Formula & Space group & Case & Theory & Remark & Result & expt. \\
\hline
rhombohedral scandium aluminum nitride ScAlN$_{2}$ & R$\bar{3}$m & - & hybrid DFT (HSE06) & - & calculated bandgap energy 1.91 eV & - \\
tetragonal lanthanum ruthenium cadmium boride LaRu$_{2}$Cd$_{2}$B & P4/mmm & (001) in-plane biaxial strain of +1.5% & DFT (PBEsol) & - & density of states N(E) averaged over approximately E$_{F}$ ± 0.2 eV 0.618 states/eV per atom; strain-induced change in total energy 5.769 meV atom⁻¹; mean in-plane normal stress in the tension-positive convention 3.515 GPa & - \\
Pb2CGe & P-4m2 & +1.5% shear strain between [001] and [100] & DFT-LDA & - & density of states N(E) averaged over approximately E$_{F}$ ± 0.2 eV 0.305 states/eV per atom; strain-induced change in total energy 0.439 meV atom⁻¹; shearing stress 0.386 GPa & - \\
orthorhombic beryllium cadmium oxide Be$_{3}$CdO$_{4}$ & Amm2 & - & DFT (PBEsol) & doubtful: it includes the strain energy of another functional's geometry & ΔE$_{f}$ -2.13 eV atom⁻¹ & - \\
orthorhombic Fe-Pt-Ni compound FePt$_{2}$Ni$_{2}$ & Imm2 & - & PET-OMat-S (machine-learned potential) & - & lowest optical phonon frequency at Γ (imaginary shown as negative) 89.46 cm⁻¹ & - \\
CaCu5-type LaNi5 & P6/mmm & at 16 GPa & DFT (PBEsol) & - & density of states N(E) averaged over approximately E$_{F}$ ± 0.2 eV 1.022 states/eV per atom; spin polarization near E$_{F}$ -7.92 %; highest spin magnetic moment among all atomic sites 0.248 μB & - \\
In$_{2}$Sb$_{2}$STe$_{5}$ & - & nanosheet & DFT (PBE) & - & in-plane ⟨Y$_{2D}$⟩ 47.31 N/m & - \\
Ga2TeSe & R3m & -1.2% biaxial strain in the (0001) plane & DFT-LDA & - & strain-induced change in total energy 2.480 meV atom⁻¹; mean in-plane normal stress in the tension-positive convention -1.272 GPa & - \\
orthorhombic Ag$_{5}$Cl$_{3}$I$_{2}$ & Immm & - & DFT (PBEsol) & doubtful & harmonic average of the effective mass of holes over crystal directions 0.728 m0 & - \\
hcp metallic silver & - & - & DFT (PBE) & - & ρ$_{calc}$ 10.03 g cm⁻³; mean nearest-neighbour distance 2.925 angstrom; lattice parameter a 2.925 angstrom; c-axis length 4.817 angstrom; average distance from the Ag site to its 12 nearest neighbors 2.934 angstrom & a = 2.93, c = 4.79 Å (diffraction); Ag (phase not stated): density = 10.5 g/cm³ (293 K, cubic) \\
CrB-type CaSi & Cmcm & at 8 GPa & DFT (PBE) & without LO-TO splitting & highest phonon wavenumber at q = 0 (without LO–TO splitting) 426 cm⁻¹ & CaSi (Cmcm): highest zone-centre phonon = 355.9 cm⁻¹ (film, micro-Raman at room temperature) \\
titanium(IV) oxide-II & - & ε = +1% along [001], all other strain components zero & DFT (r2SCAN) & without LO-TO splitting & highest phonon wavenumber at q = 0 (without LO–TO splitting) 814 cm⁻¹ & unstrained TiO2 (rutile, P42/mnm): highest zone-centre phonon = 826 cm⁻¹ (Raman) \\
Ti7IrSi8 & Pm & - & MACE-MPA-0 (machine-learned potential) & - & Hill-averaged shear modulus G$_{H}$ 72.33 GPa; VRH-averaged elastic modulus E 186.0 GPa; Poisson's ratio (Voigt–Reuss–Hill average) 0.286; longitudinal sound velocity v$_{l}$ (polycrystalline) 6.702 km s⁻¹; shear sound speed (polycrystalline) 3.670 km s⁻¹; θ$_{D}$ from elastic constants 499.2 K & - \\
monoclinic tantalum niobium oxide TaNbO$_{5}$ & P2/m & - & MS2 & - & calculated bandgap energy 2.99 eV & - \\
MnCoF4 & Cmmm & - & DFT (PBEsol) & - & longest F bond length in the first coordination shell 2.102 angstrom & - \\
cubic In$_{4}$As$_{3}$P & P$\bar{4}$3m & - & DFT (r2SCAN) & - & volume per atom 27.8 Å3/atom & - \\
rhombohedral KScSTe & R3m & - & DFT (PBE) & - & elastic constant C$_{13}$ 20.54 GPa; elastic constant C$_{33}$ 69.89 GPa; elastic constant C$_{44}$ 22.98 GPa & - \\
cubic barium scandium tantalum oxide Ba$_{2}$ScTaO$_{6}$ & Fm$\bar{3}$m & lattice parameters set to Ba$_{2}$YTaO$_{6}$ values & DFT (PBEsol) & - & mean nearest-neighbour distance 2.234 angstrom; average distance from the Sc site to its 6 nearest neighbors 2.177 angstrom & - \\
orthorhombic cobalt ditelluride & - & - & LDA (VWN) & - & calculated bandgap energy 0.00 eV & band gap = 0 eV (a metal, no gap) \\
Na6FeO4 & P63mc & - & PBE+U & - & highest spin magnetic moment among all atomic sites 4.080 μB & - \\
trigonal Ge$_{3}$S$_{2}$Se & P$\bar{3}$m1 & - & DFT (PBEsol) & - & incompressibility 70 GPa & - \\
rhombohedral magnesium zinc oxide MgZnO$_{2}$ & R3m & (0001) in-plane biaxial strain of -1.5% & rigid-ion Morse (force field) & - & strain-induced change in total energy 3.999 meV atom⁻¹; mean in-plane normal stress in the tension-positive convention -3.649 GPa & - \\
hexagonal TiN (titanium(III) nitride) & P$\bar{6}$m2 & - & DFT (PBE) & - & ρ$_{calc}$ 5.202 g cm⁻³; mean nearest-neighbour distance 2.154 angstrom; lattice parameter a 2.904 angstrom; c-axis length 2.705 angstrom; average distance from the Ti site to its 6 nearest neighbors 2.154 angstrom & TiN (cubic (fcc), Fm-3m): density = 5.4 g/cm³ \\
ZrPtS$_{2}$Se$_{2}$ & - & nanosheet, isotropic in-plane strain of +1.5% & DFT (r2SCAN) & without LO-TO splitting & highest phonon wavenumber at q = 0 (without LO–TO splitting) 362 cm⁻¹ & - \\